Calculations on Y3ZrRh4 (P4/mmm) with DFT-PBEsol (remark: doubtful: the k-mesh, or the interpolation on it, may be too coarse) yield an electronic density of states near the Fermi level (within about 0.2 eV) of 0.517 states/eV per atom.

Calculations on FeB (P-6m2) (+0.75% uniaxial strain along [1-100]) with DFT-PBEsol yield an electronic density of states near the Fermi level (within about 0.2 eV) of 0.439 states/eV per atom, a mean Fermi speed of 3.651 10⁵ m/s, an elastic strain energy of 0.548 meV/atom and a σ (uniaxial, tension positive) of 2.922 GPa.

With DFT-PBEsol, we obtain for tetragonal Al$_3$Ir$_2$Mn (#123) an electronic density of states near the Fermi level (within about 0.2 eV) of 0.450 states/eV per atom, a spin polarisation in the vicinity of the Fermi level of -72.30 % and a largest local magnetic moment (spin contribution) of 1.590 Bohr magnetons.

With DFT-r2SCAN, we obtain for orthorhombic SnAl$_5$Sr$_4$ (#38) (on the lattice of Sr4Al5Ga) an electronic density of states near the Fermi level (within about 0.2 eV) of 0.451 states/eV per atom, an isotropic shear modulus μ (Hill approximation) of 27.31 GPa, a VRH Young's modulus of 67.38 GPa, an isotropic Poisson ratio (VRH) of 0.233, a longitudinal wave velocity of the polycrystalline aggregate of 4.848 km/s and a transverse wave speed c$_T$ in a polycrystalline solid of 2.859 km/s.

Measurements on Co0.25Pt0.75 (alloy, disordered fcc, Fm-3m) find a magnetic anisotropy constant of 0.25 MJ/m³ (perpendicular anisotropy energy, (111)-textured 200 Å-class film grown at 200 °C on Pt underlayer). Measurements on unstrained Pt3Co (Pm-3m) find an ordered moment of 1.64 μB (for Co, polarized neutron diffraction). With DFT-PBEsol, we obtain for cubic Pt$_3$Co (#221) (+1% uniaxial strain along [001]) an electronic density of states near the Fermi level (within about 0.2 eV) of 1.378 states/eV per atom, a mean Fermi speed of 3.339 10⁵ m/s, a spin polarisation in the vicinity of the Fermi level of -40.02 %, a largest local magnetic moment (spin contribution) of 1.911 Bohr magnetons, a magneto-crystalline anisotropy energy per atom (positive values indicate an easy axis) of 0.052 meV/atom and a K$_u$ of 0.595 MJ/m³.

With MS-PBEl, we obtain for hexagonal TiCsI$_3$ (#194) (-1% biaxial strain in the (10-10) plane) an electronic density of states near the Fermi level (within about 0.2 eV) of 0.671 states/eV per atom, a spin polarisation in the vicinity of the Fermi level of 99.99 % and a largest local magnetic moment (spin contribution) of 1.548 Bohr magnetons.

Calculations on hexagonal SnNi$_7$ (#187) (-3.6% biaxial strain in the (0001) plane) with PBEsol+SOC yield an electronic density of states near the Fermi level (within about 0.2 eV) of 1.482 states/eV per atom, a largest local magnetic moment (spin contribution) of 0.425 Bohr magnetons and a maximum absolute local orbital moment of 0.046 Bohr magnetons.

With DFT-HSE06, we obtain for tetragonal In$_3$Co$_4$Ge (#123) (at 10 GPa) an electronic density of states near the Fermi level (within about 0.2 eV) of 0.276 states/eV per atom, a spin polarisation in the vicinity of the Fermi level of -22.54 % and a largest local magnetic moment (spin contribution) of 1.263 Bohr magnetons.

With PBEsol+D3(BJ), we obtain for tetragonal Sn$_3$Te (#123) (remark: doubtful) an electronic density of states near the Fermi level (within about 0.2 eV) of 0.491 states/eV per atom and a mean Fermi speed of 7.704 10⁵ m/s.

With DFT-HSE06, we obtain for trigonal Ti$_4$Si$_2$CN (#164) an electronic density of states near the Fermi level (within about 0.2 eV) of 0.290 states/eV per atom, an isotropic shear modulus μ (Hill approximation) of 138.0 GPa, a VRH Young's modulus of 334.5 GPa, a c$_{11}$ of 344.0 GPa, a c$_{12}$ of 97.25 GPa and a c$_{13}$ of 118.9 GPa.

Calculations on orthorhombic Sc$_2$LaSi$_4$ (#71) (-0.5% biaxial strain in the (001) plane) with DFT-r2SCAN yield an electronic density of states near the Fermi level (within about 0.2 eV) of 0.411 states/eV per atom, an elastic strain energy of 0.718 meV/atom and a mean biaxial stress (tension positive) of -1.140 GPa.

Calculations on Ru5Pt4 (I4/mmm) (+2% uniaxial strain along [110]) with DFT-PBEsol yield an electronic density of states near the Fermi level (within about 0.2 eV) of 0.879 states/eV per atom, an elastic strain energy of 6.435 meV/atom and a σ (uniaxial, tension positive) of 7.319 GPa.

Calculations on orthorhombic W$_3$Ta$_2$Ge (#65) with BEEF-vdW yield an electronic density of states near the Fermi level (within about 0.2 eV) of 0.544 states/eV per atom.

With TASK, we obtain for tetragonal In$_2$CoSc$_3$ (#123) an electronic density of states near the Fermi level (within about 0.2 eV) of 0.341 states/eV per atom, a spin polarisation in the vicinity of the Fermi level of -15.45 % and a largest local magnetic moment (spin contribution) of 1.460 Bohr magnetons.

With TASK, we obtain for tetragonal Ga$_2$PdCo$_2$IrMn$_2$ (#115) (at 8 GPa) an electronic density of states near the Fermi level (within about 0.2 eV) of 0.336 states/eV per atom, a spin polarisation in the vicinity of the Fermi level of -8.30 % and a largest local magnetic moment (spin contribution) of 3.748 Bohr magnetons.

Calculations on monoclinic CoRuBi$_2$O$_6$ (#12) with TPSS yield an electronic density of states near the Fermi level (within about 0.2 eV) of 0.303 states/eV per atom, a spin polarisation in the vicinity of the Fermi level of 12.00 % and a largest local magnetic moment (spin contribution) of 0.958 Bohr magnetons.

With revTPSS, we obtain for tetragonal CdPt$_8$ (#139) an electronic density of states near the Fermi level (within about 0.2 eV) of 1.058 states/eV per atom.

With DFT-PBEsol, we obtain for rhombohedral Al$_4$Ir$_2$Mn (#166) an electronic density of states near the Fermi level (within about 0.2 eV) of 0.324 states/eV per atom, a spin polarisation in the vicinity of the Fermi level of -19.34 %, a largest local magnetic moment (spin contribution) of 2.995 Bohr magnetons and a μ$_{orb}$ of the most magnetic element of 0.050 Bohr magnetons.

With DFT (LDA), we obtain for CrMnPd6 (P4/mmm) (on the lattice of CrMnNi6) an electronic density of states near the Fermi level (within about 0.2 eV) of 0.782 states/eV per atom, a spin polarisation in the vicinity of the Fermi level of 59.90 % and a largest local magnetic moment (spin contribution) of 2.940 Bohr magnetons.

Calculations on cubic Cu$_2$Yb (#227) with TPSS yield an electronic density of states near the Fermi level (within about 0.2 eV) of 0.670 states/eV per atom.

With DFT-r2SCAN, we obtain for hexagonal Au$_5$Pt (#189) (-3% uniaxial strain along [1-100]) an electronic density of states near the Fermi level (within about 0.2 eV) of 0.307 states/eV per atom and a σ (uniaxial, tension positive) of -5.236 GPa.

With mBEEF, we obtain for monoclinic Cu$_4$AgNi$_3$ (#10) an electronic density of states near the Fermi level (within about 0.2 eV) of 0.552 states/eV per atom, a spin polarisation in the vicinity of the Fermi level of -39.90 % and a largest local magnetic moment (spin contribution) of 0.721 Bohr magnetons.

With SOGGA11, we obtain for rhombohedral Sn$_3$Al$_2$Pd$_3$ (#166) (on the lattice of Pd3In2Sn3) an electronic density of states near the Fermi level (within about 0.2 eV) of 0.416 states/eV per atom.

Calculations on cubic Ir$_4$ErMg (#216) with HSE12s yield an electronic density of states near the Fermi level (within about 0.2 eV) of 0.644 states/eV per atom, a spin polarisation in the vicinity of the Fermi level of 27.95 % and a largest local magnetic moment (spin contribution) of 3.052 Bohr magnetons.

With TASK, we obtain for RuTi2NbN4 (R3m) an electronic density of states near the Fermi level (within about 0.2 eV) of 0.301 states/eV per atom.

With HSEsol, we obtain for cubic AlCaBr$_6$ (#225) an electronic density of states near the Fermi level (within about 0.2 eV) of 0.877 states/eV per atom.

Calculations on orthorhombic RuTaTi$_2$ (#40) with DFT-PBEsol yield an electronic density of states near the Fermi level (within about 0.2 eV) of 1.188 states/eV per atom.

With DFT-r2SCAN, we obtain for rhombohedral CdRh$_3$La$_2$ (#166) (on the lattice of La2Rh3Zn) an electronic density of states near the Fermi level (within about 0.2 eV) of 0.466 states/eV per atom, an isotropic shear modulus μ (Hill approximation) of 46.23 GPa, a VRH Young's modulus of 125.6 GPa, a c$_{11}$ of 200.2 GPa, a c$_{12}$ of 82.07 GPa and a c$_{13}$ of 136.3 GPa.

Calculations on monoclinic Ni$_5$AgCo$_2$ (#3) (-0.75% biaxial strain in the (001) plane) with WC yield an electronic density of states near the Fermi level (within about 0.2 eV) of 1.252 states/eV per atom, a spin polarisation in the vicinity of the Fermi level of -72.80 % and a largest local magnetic moment (spin contribution) of 1.762 Bohr magnetons.

With DFT (LDA), we obtain for rhombohedral Al$_2$B$_3$N$_3$Sb$_2$ (#160) an electronic density of states near the Fermi level (within about 0.2 eV) of 0.212 states/eV per atom.

Calculations on 2H-NbSe$_2$ (+4.5% uniaxial strain along [1-100]) with rVV10 yield an electronic density of states near the Fermi level (within about 0.2 eV) of 1.027 states/eV per atom, an elastic strain energy of 15.36 meV/atom and a σ (uniaxial, tension positive) of 4.863 GPa.

Calculations on trigonal Pt$_2$HfP$_2$ (#164) with DFT-r2SCAN yield an electronic density of states near the Fermi level (within about 0.2 eV) of 0.442 states/eV per atom.